First-principles data

Q: What does MACE-MPA-0 (machine-learned potential) give for Sc3YIn2Ga3As9 (space group P31m)?
A: The E_f is -0.53 eV per atom.

Task: estimate the r2SCAN+D3(BJ) result for Pt3TeSe5 (space group P3m1).
Answer: cell length a 3.790 Å, lattice parameter c 15.51 Å, mass per unit volume 9.536 g cm⁻³, mean nearest-neighbour (NN) spacing 2.544 Å, distance from platinum to the closest atom in its first coordination shell 2.527 Å and longest Pt bond length in the first coordination shell 2.622 Å

Q: What does DFT-LDA give for ordered Al0.75Ga0.25N (space group Pm-3m) (+0.75% (001) biaxial strain)?
A: The calculated smallest direct gap is 1.737 eV.
When Al0.75Ga0.25N (alloy, P63mc) is measured, the band gap is 5.2 eV (film, doped, 295 K, photoluminescence).

Q: What does MACE-MPA-0+D3(BJ) (machine-learned potential) give for ordered NaTa0.5Nb0.5O3 (space group R-3) (remark: without LO-TO splitting)?
A: The ω_max(Γ) is 927 cm⁻¹.

Q: What does DFT (PBEsol) give for Au3Ag2Cu2Al2 (space group P3m1)?
A: The mass per unit volume is 12.00 g cm⁻³, the mean nearest-neighbour (NN) spacing is 2.628 Å, the cell length a is 4.383 Å, the lattice parameter c is 8.218 Å and the average Al-site bond length (14 nearest neighbors) is 2.890 Å.

Task: estimate the DFT (PBEsol) result for FePt2Cu (space group Pmmm) (+2% uniaxial deformation along [010]).
Answer: longest Fe bond length in the first coordination shell 2.768 Å and average transverse strain -0.733 %

Q: What does CHGNet 0.3.0 (machine-learned potential) give for spinel CuRh2Se4 (-1% (110) biaxial strain)?
A: The total energy per atom referenced to zero strain is 0.581 meV/atom and the mean in-plane normal stress in the tension-positive convention is -0.521 GPa.

Task: estimate the DFT (PBE) result for MgGeSSe (space group R3m).
Answer: bulk modulus B 56 GPa

Task: estimate the PBE+SOC result for HfTiTaN3 (space group P3m1).
Answer: DOS within ~0.2 eV of EF 0.395 states/eV per atom

Q: What does DFT (PBEsol) give for TaN (space group P-62m) (-3% biaxial strain in the (0001) plane)?
A: The total energy per atom referenced to zero strain is 46.95 meV/atom and the mean in-plane normal stress in the tension-positive convention is -22.61 GPa.

Q: What does DFT-LDA give for NiSnCl6 (space group R3) (cell parameters taken from NiSnBr6)?
A: The electron band mass is 5.19 m₀.

Q: What does DFT (PBE) give for WSiC2 (space group Pm)?
A: The cell length a is 5.692 Å, the unit cell dimension b is 3.146 Å, the lattice parameter c is 13.18 Å, the mass per unit volume is 8.304 g cm⁻³, the mean nearest-neighbour (NN) spacing is 1.916 Å and the ∠(a, c) of the conventional cell is 91.81 deg.

Q: What does MACE-MPA-0 (machine-learned potential) give for Y2TiSiO7 (space group Cm) (remark: without LO-TO splitting)?
A: The ω_max(Γ) is 888 cm⁻¹.

Q: What does DFT (PBEsol) give for NaNbO3 (space group R3m) (+2.25% shear strain between [1-100] and [11-20])?
A: The total energy per atom referenced to zero strain is 1.218 meV/atom and the stress in shear is 1.391 GPa.

Task: estimate the optB88-vdW result for 1T-TiSe2.
Answer: frequency of the lowest Γ-point optical mode (negative values denote imaginary frequencies) 120.3 cm⁻¹

Q: What does Stillinger-Weber (force field) give for ordered ZnS0.4Se0.4Te0.2 (space group R3m)?
A: The G_VRH is 35.12 GPa, the aggregate Young's modulus Y (VRH) is 93.00 GPa, the elastic stiffness coefficient c11 is 152.8 GPa, the elastic stiffness coefficient c12 is 74.78 GPa, the elastic stiffness coefficient c13 is 55.95 GPa and the elastic stiffness coefficient c33 is 123.7 GPa.

Task: estimate the PET-OMat-S+D3(BJ) (machine-learned potential) result for InGa2Al3N6 (space group P3m1) (-0.8% (10-10) biaxial strain).
Answer: total energy per atom referenced to zero strain 1.673 meV/atom and mean in-plane normal stress in the tension-positive convention -2.951 GPa

Task: estimate the PET-MAD-S 1.6 (machine-learned potential) result for ordered TaSe0.5S0.5 (space group P-6m2) (remark: without LO-TO splitting).
Answer: ω_max(Γ) 308 cm⁻¹

Task: estimate the PBE+D3(BJ) result for GaB3N3P (space group P3m1).
Answer: E_f 0.14 eV per atom

Task: estimate the DFT (PBE) result for Mg2AuCu3 (space group R-3m) ((0001) biaxial strain, ε∥ = +1.5%, ε⊥ = 0).
Answer: mean nearest-neighbour (NN) spacing 2.701 Å, distance from gold to the closest atom in its first coordination shell 2.625 Å and longest Au bond length in the first coordination shell 2.985 Å

Q: What does DFT (PBEsol) give for Pb4C3Ge (space group P63mc) (remark: doubtful: it includes the strain energy of another functional's geometry)?
A: The E_f is 1.25 eV per atom.

Task: estimate the DFT (PBE) result for ordered Hf0.25Zr0.75S2 (space group Pmm2).
Answer: electron band mass 0.17 m₀

Task: estimate the DFT (PBEsol) result for TaNb2AsO10 (space group P-4).
Answer: volume per atom 13.2 Å^3/atom

Task: estimate the DFT (r2SCAN) result for ZrMoCS (space group P3m1) (P3m1 order with 50% unlike pairs).
Answer: DOS within ~0.4 eV of EF 0.482 states/eV per atom

Task: estimate the DFT (r2SCAN) result for GeSi2 (space group P-3m1) (-2.4% (0001) biaxial strain).
Answer: total energy per atom referenced to zero strain 17.11 meV/atom and mean in-plane normal stress in the tension-positive convention -5.655 GPa

Task: estimate the DFT (PBE) result for CsNbWO6 (space group Imma) (+3% (100) biaxial strain).
Answer: harmonic average of the effective mass of holes over crystal directions 1.683 m₀, total energy per atom referenced to zero strain 22.33 meV/atom and mean in-plane normal stress in the tension-positive convention 7.212 GPa

Task: estimate the DFT-LDA result for InAl2 (space group I4/mmm) (under 12 GPa).
Answer: volume per atom 16.4 Å^3/atom

Q: What does DFT (r2SCAN) give for Ti2V4O9 (space group P-3c1)?
A: The total magnetic moment per atom is 0.00 μB per atom.

Task: estimate the DFT (r2SCAN) result for Sn2SO5 (space group C2/m) (on the lattice of Pb2SO5) (remark: doubtful: the result may have an error that comes from the set-up or the analysis).
Answer: d_avg (Sn site to first-shell neighbours) 2.421 Å

Task: estimate the DFT-LDA result for Sn3PbSe2Te2 (space group I4/mmm) ((001) biaxial strain, ε∥ = +3%, ε⊥ = 0) (remark: doubtful: the k-mesh, or the interpolation on it, may be too coarse).
Answer: mean nearest-neighbour (NN) spacing 3.042 Å and distance from selenium to the closest atom in its first coordination shell 3.050 Å

Task: estimate the DFT-LDA result for CoIrSi4 (space group P4/mmm).
Answer: calculated bandgap 0.00 eV

Task: estimate the DFT (PBE) result for CdNiO2 (space group P3m1).
Answer: E_f -0.70 eV per atom